Calculated properties

compound; symmetry; case; functional; volume [Å³/atom]; experimental value
orthorhombic Sr2HfTiO6; Amm2, No. 38; -; GGA-PBEsol; 12.9; -
cubic NaBaCeAsO6; F-43m, No. 216; -1.5% (001) biaxial strain; GGA-PBEsol; 13.2; -
rhombohedral Al2NP; R3m, No. 160; -; GGA-PBEsol; 15.0; -
cubic NiMn2S4; Fd-3m, No. 227; -; SevenNet-l3i5 (machine-learned potential); 16.1; -
GaAlAs2; P3m1; P3m1 order with 17% unlike pairs; GGA-PBE; 23.8; -
rhombohedral Al4P2AsSb; R3m, No. 160; -; GGA-PBE; 23.7; -
tetragonal TiNbCN; P4/mmm, No. 123; -; r²SCAN; 10.4; -
hexagonal AuC6; P6/mmm, No. 191; at 12 GPa; optB88-vdW; 10.6; -
cubic Ag3Sb; Pm-3m, No. 221; at 20 GPa; GGA-PBEsol; 16.2; Ag3Sb (Pmm2) at ambient pressure: volume = 18.93 Å³/atom (diffraction)
monoclinic TiMo3N4; P2/m, No. 10; +0.8% (001) biaxial strain; GGA-PBEsol; 9.8; -
rhombohedral RuCo3Si8; R-3m, No. 166; -; GFN1-xTB (tight binding); 14.4; -
trigonal Zn3S2Te; P3m1, No. 156; -; Stillinger-Weber (force field); 22.9; -
hcp hafnium metal; -; -; MACE-MPA-0 (machine-learned potential); 22.4; volume = 22.35 Å³/atom (diffraction)
sinoite (disilicon dinitride oxide); -; ε_[100] = +2%, uniaxial; DFT-LDA; 12.0; unstrained Si2N2O (Cmc21): volume = 11.81 Å³/atom (diffraction)
orthorhombic GaAlPN; Pmm2, No. 25; -; DFT-LDA; 14.9; -
SrI2; Pnma; -0.75% uniaxial strain along [100]; GGA-PBE; 44.8; unstrained SrI2 (Pnma): volume = 42.38 Å³/atom (diffraction)
hexagonal NbWMo2S8; P-6m2, No. 187; at 1.5 GPa; PBE+D3(BJ); 17.1; -
hexagonal Hf2Al3C4; P6_3/mmc, No. 194; -; GGA-PBEsol; 11.6; -
monoclinic Cr3Ru3P2; Pm, No. 6; -; PET-OMat-S (machine-learned potential); 12.8; -
MoSTe; Cm; -; PBE+D3(BJ); 21.1; -
tetragonal MgZnO2; P-4m2, No. 115; +0.75% (001) biaxial strain; optB88-vdW; 12.3; -
hexagonal CrNbVN3; P-62c, No. 190; -; GGA-PBE; 10.1; -
hexagonal LuLaRu6Sn4; P6/mmm, No. 191; at 3 GPa; GGA-PBEsol; 18.8; -
SnSi2Ge3; Imm2; +1.2% biaxial strain in the (001) plane; GFN1-xTB (tight binding); 24.7; -